Calculated properties

Sc₂WO₆ (P321) by r2SCAN → electronic permittivity by r2SCAN 4.89
WO3 (Cc) by r2SCAN → electronic permittivity 4.39, lowest optical vibration 63 cm⁻¹, highest vibration at Γ, with the longitudinal shift 1006 cm⁻¹, largest principal refractive index 2.10, largest principal Born charge of W 12.38 e; vs experimental value: WO3 (P21/c): electronic permittivity 5 (300 K)
AuI (I4₁/amd) by r²SCAN+D4 → energy of formation -0.01 eV/atom; vs experimental value: AuI (P42/ncm): formation enthalpy 0 eV/atom (powder, 298.15 K, evaluated thermochemical table)
Cs2MoCl6 (I4/mmm) by r²SCAN+rVV10 → volume 29.3 Å³/atom; vs experimental value: Cs2MoCl6 (Fm-3m): volume 29.58 Å³/atom (293 K, diffraction)
HfSb2O6 (P3) by r²SCAN with independent particles and HSE06's gap, at long wavelengths → long-wave birefringence by independent particles 0.081, long-wave refractive index by independent particles 2.14
CsGeBr₃ (Cmcm) by r²SCAN+rVV10 → net moment 0.00 μB/atom
LiNbMoO₆ (P4̄2₁m) by r2SCAN → volume 11.2 Å³/atom
ordered CsMg₀.₅Zn₀.₅Cl₃ (Fm3̄m) by HSE06 → volume 26.0 Å³/atom
SnI₂ (Pmmn) by r2SCAN → mean electron mass 0.23 m_e
Li₂CdO₂ (P4̄m2) by r²SCAN+D4 → energy of formation -1.66 eV/atom
Ba2BiTaO6 (R-3) by r²SCAN, averaged at 300 K → mean hole mass 0.44 mₑ
LaCu2Si2 (I4/mmm) by r2SCAN → lowest plasma frequency of any direction 4.94 eV, highest plasma frequency of any direction 5.04 eV, root-mean-square Fermi velocity 7.56 10⁵ m/s, resistivity times mean free path 15.4 10⁻¹⁶ Ω m², resistivity times mean free path, along the best axis 13.8 10⁻¹⁶ Ω m², resistivity times mean free path, along the worst axis 16.4 10⁻¹⁶ Ω m²
NaGaSi₂ (I4̄2d) by PBE → density 3.08 g/cm³, energy above competing phases 39 meV/atom, cohesive energy 3.23 eV/atom
Tl₃BS₃ (P2₁/m) by r²SCAN+rVV10 → density 6.92 g/cm³, energy above competing phases -13 meV/atom, cohesive energy 3.74 eV/atom
SrLaScO₄ (Cmcm) by HSE06 → calculated least direct gap 3.46 eV
NaMgH3 (Pnma) by r2SCAN → calculated band gap 4.14 eV
BiO(IO3) (P21) by r2SCAN → net moment 0.00 μB/atom
ScWTcOs (F-43m) by r2SCAN → energy above competing phases -38 meV/atom, states at Fermi level 0.18 per eV per atom
LiMgF₃ (Pna2₁) by r²SCAN, of the electrons alone, at long wavelengths → refractive index 1.406, birefringence 0.000
Au₅Cd₈ (I4̄3m) by r2SCAN → energy of formation -0.16 eV/atom
SrMn₂P₂ (P3̄m1) by r²SCAN+rVV10 → energy of formation -0.98 eV/atom
LaAgSn (P6₃mc) by r2SCAN → density 7.55 g/cm³, energy above competing phases -61 meV/atom, cohesive energy 4.08 eV/atom, states at Fermi level 0.08 per eV per atom
CaTiN2 (P4/nmm) by HSE06 → calculated band gap 1.98 eV
Li₂CaSc₃Al₄ (P4/mmm) by r2SCAN → net moment 0.00 μB/atom